Simulation summary

In2SbBi (I-42d) by rSCAN (remark: doubtful: it includes the strain energy of another functional's geometry) => formation energy -0.16 eV per atom
Yb₂Co₃NiSi₄ (C222) by TM (remark: doubtful: it includes the strain energy of another functional's geometry) => formation energy -0.76 eV per atom
V₃PtRh₄ (Amm2) by MACE-MPA-0 (machine-learned potential) => formation energy -0.40 eV per atom
Cu₅Pd₃Sn₃ (Cm) by DFT (PBEsol) => formation energy -0.23 eV per atom
CuAgCd₄Ga₂Se₈ (Pm) by TM (remark: doubtful: it includes the strain energy of another functional's geometry) => formation energy -0.43 eV per atom
L21 TiNi₂Ga by DFT (r2SCAN) => formation energy -0.57 eV per atom [experimental value: formation enthalpy -170 kJ/mol (give or take 0.023, by high-temperature direct reaction calorimetry)]
TaMoS₂Se₂ (P2/m) by rVV10 => formation energy -0.85 eV per atom
Ba₄Sr₂Ca₃ (C2/m) by DFT-LDA (remark: doubtful: it includes the strain energy of another functional's geometry) => formation energy 0.07 eV per atom